Computed values

SevenNet-0 (machine-learned potential) gives Ti2TaCo (Ama2) a V/N of 15 Å3/atom.
hybrid DFT (HSE06) gives BaCa3Te4 (Cmmm) a V/N of 35 Å3/atom.
DFT (r2SCAN) predicts that In7GaP5As3 (P3m1) has a V/N of 26 Å3/atom.
DFT (PBEsol) gives Ca2CdZnSe4 (Pmm2) a V/N of 30 Å3/atom.
PET-MAD-S 1.6+D3(BJ) (machine-learned potential) gives epsilon-FeSi (P213) a V/N of 11 Å3/atom.
DFT (r2SCAN) predicts that InBP2 (P-4m2) has a V/N of 18 Å3/atom.
BEEF-vdW predicts that Zr4PtCu (I422) (-1% equibiaxial strain in (100)) has a V/N of 20 Å3/atom.
DFT (r2SCAN) predicts that C49 ZrSi2 (under an applied pressure of 5 GPa) has a V/N of 16 Å3/atom. When ZrSi2 (Cmcm) at ambient pressure is measured, the volume is 16.79 Å³/atom (diffraction).
DFT (PBEsol) gives LaNiO3 (Imma) (-1.5% equibiaxial strain in (001)) a V/N of 11 Å3/atom. When unstrained LaNiO3 (R-3c) is measured, the volume is 11.25 Å³/atom (diffraction).
DFT (PBEsol) predicts that In4GaAs4Bi (R3m) has a V/N of 29 Å3/atom.
DFT (PBEsol) gives Mg4Ti4FeRu3Ni4 (P-43m) a V/N of 13 Å3/atom.
MACE-MPA-0 (machine-learned potential) predicts that LaPtBiO (P4/nmm) (remark: doubtful: it relaxed to a cell whose proportions differ from the given one's by over 8%) has a V/N of 22 Å3/atom.
MACE-MPA-0 (machine-learned potential) gives KNaPuCl6 (Cm) (+1% equibiaxial strain in (001)) a V/N of 34 Å3/atom.
DFT (r2SCAN) gives Mg2GeO4 (I-42d) a V/N of 12 Å3/atom. As measured, Mg2GeO4 (Fd-3m) has a volume of 10.01 Å³/atom (diffraction).
vdW-DF3-opt1 gives Pd2CuSn (P4/mmm) a V/N of 15 Å3/atom.
hybrid DFT (HSE06) predicts that W2Co3PtNi2 (Pmm2) has a V/N of 12 Å3/atom.